Computed values

rSCAN gives the hafnium cobalt nickel silicide Hf₃CoNi₂Si₃ (P3m1) a theoretical E_gap of 0.00 eV.
PBEsol gives Ru₂CoNiAl₄ intermetallic (P4/mmm) (P4/mmm ordered phase, 33% dissimilar pairs) a volume per atom of 12.4 Å³/atom.
PET-OMAD-S (machine-learned potential) predicts that the scandium zirconium phosphide ScZrP₂ (P4/mmm) has a volume per atom of 17.9 Å³/atom.
PBEsol predicts that SnS (P63mc) (at 1.5 GPa) has a volume per atom of 28.5 Å³/atom. Experimentally, SnS (Pnma) at ambient pressure has a volume of 24.54 Å³/atom (diffraction).